AgCu2Sn (Pmn2_1, #31) | PBEsol | volume: 15.3 Å³/atom
beta-NaFeO2-type ZnGeN2 | PET-OMat-S+D3(BJ) (machine-learned potential) | formation energy: -0.34 eV/atom
MgSc2S4 (Fd-3m), neutral S vacancy, 28-atom cell, from the pure elements | PET-MAD-S 1.6+D3(BJ) (machine-learned potential) | formation energy: 4.95 eV
AlZr (P-6m2, #187) | optB86b-vdW | density of states within about 0.2 eV of the Fermi level: 1.139 states/eV per atom | mean Fermi velocity: 3.505 10⁵ m/s
MoSi4C5 (P3m1, #156), gallium on the silicon site (Ga_Si) (site 4 of 4), 1 in 16 | GFN1-xTB (tight binding) | density of states within about 0.4 eV of the Fermi level: 0.249 states/eV per atom
ScZrTiTaO8 (I-4, #82) | PBE | volume: 10.9 Å³/atom
MgCd2ZnTe4 (I-4) | PBEsol | volume: 32.3 Å³/atom
ThPd4Al8 (I4/mmm, #139), zinc on the palladium site (Zn_Pd), 25% Zn | r2SCAN | density of states within about 0.4 eV of the Fermi level: 0.283 states/eV per atom
PdSe (P6_3/mmc, #194), (11-20) surface, 7.6 Å film | PBEsol | surface energy: 0.62 J/m2
TaSnTe4 (P2/m), sheet, 2 layers | r2SCAN | calculated band gap: 0.00 eV
CaCo2As2 (I4/mmm, #139), nickel on the cobalt site (Ni_Co), 1 in 10 | PET-OMat-S (machine-learned potential) | substitution energy: -0.07 eV
WMoTe4 (C2/m, #12), 2D sheet, 1 layer | LDA | electron affinity: 3.96 eV
Ga3Al2P5 (Cm, #8), neutral gallium vacancy (V_Ga) (site 1 of 3), 30-atom cell, from the pure elements | PBEsol+D3(BJ) (remark: doubtful: it includes the strain energy of another functional's geometry) | formation energy: 4.67 eV
L21 VMn2Si, (110) surface, 4.0 Å film | PBEsol (remark: doubtful) | work function: 4.75 eV
TaSTe (P-6m2) | r2SCAN (remark: doubtful) | density of states within about 0.4 eV of the Fermi level: 0.792 states/eV per atom
NaCl-type CaSe, (001) surface, 5.9 Å film | LDA | electron affinity: 2.86 eV; vs experimental value: CaSe (Fm-3m): electron affinity = 2.32 eV (temperature dependence of conductivity and thermionic emission)
tetragonal ZrO2, neutral zirconium self-interstitial (Zr_i), 24-atom cell, O-rich | PBEsol | formation energy: 13.17 eV
InGaSSe (R3m, #160), 2D sheet, 1 layer | PBEsol+D3(BJ) (remark: doubtful) | electron affinity: 4.27 eV
W2S3Te (P3m1), neutral S-on-W antisite (next to 3 S and 3 Te), 24-atom cell, from the pure elements | PBE+D3(BJ) | formation energy: 3.96 eV
Zn2SiO4 phase II | HSE06 | calculated widest gap near the Fermi level: 4.739 eV | calculated gap between filled and empty levels: 4.739 eV; vs experimental value: Zn2SiO4 (willemite, R-3): band gap = 5.4 eV
dhcp Al, neutral monovacancy (V_Al) (site 1 of 2), 36-atom cell, from the pure elements | PBEsol (remark: doubtful) | formation energy: 0.77 eV
In2GaAlP2As2 (Pm, #6) | PBE | volume: 24.9 Å³/atom
GaAlN2 (Cm, #8), neutral aluminum vacancy (V_Al) (site 3 of 3), 24-atom cell | HSE06 (remark: doubtful: the moment doesn't fit the electron count, so bands are partly filled on this k-mesh) | calculated widest gap near the Fermi level: 2.015 eV | calculated gap between filled and empty levels: 0.000 eV | net spin moment of the cell: 1.999 μB | largest spin moment on one atom: 0.531 μB
TiHfCN (R3m, #160) | PBEsol | density of states within about 0.4 eV of the Fermi level: 0.289 states/eV per atom